{"formula": "As9Se2S4", "sg": "P-1", "xc": "rev-vdW-DF2", "volume [Å³/atom]": 21}
{"formula": "CdMg2Zn2O5", "sg": "C2", "xc": "GGA-PBEsol", "volume [Å³/atom]": 13}
{"formula": "W2S3", "sg": "P21/m", "xc": "SOGGA11", "volume [Å³/atom]": 16}
{"formula": "spinel NiRh2S4", "xc": "DFT-LDA", "volume [Å³/atom]": 15}
{"formula": "B4VW", "sg": "Pmmm, no. 47", "xc": "GGA-PBEsol", "volume [Å³/atom]": 8}
{"formula": "Ag5Au3CuSn2", "sg": "Cm", "xc": "GGA-PBEsol", "volume [Å³/atom]": 18}
{"formula": "AsCo2MgP", "sg": "Fmm2, no. 42", "xc": "r²SCAN", "volume [Å³/atom]": 14}
{"formula": "ordered In0.8Al0.2P0.4Sb0.6", "sg": "C2, no. 5", "xc": "PET-MAD-S 1.6 (machine-learned potential)", "volume [Å³/atom]": 30}
{"formula": "Ba6BiK3O3Sb2", "sg": "C2/m, no. 12", "xc": "r²SCAN", "volume [Å³/atom]": 31}
{"formula": "RbCuO2", "sg": "P21/m", "xc": "MACE-MPA-0 (machine-learned potential)", "volume [Å³/atom]": 20, "measured": "RbCuO2 (Cmcm): volume 19.50 Å³/atom (diffraction)"}
{"formula": "Cs2Li2Se4Ti", "sg": "C222, no. 21", "xc": "MACE-MPA-0 (machine-learned potential)", "volume [Å³/atom]": 32}
{"formula": "ordered Zr0.5Ti0.5PtSi", "sg": "R3m, no. 160", "xc": "r²SCAN", "volume [Å³/atom]": 18}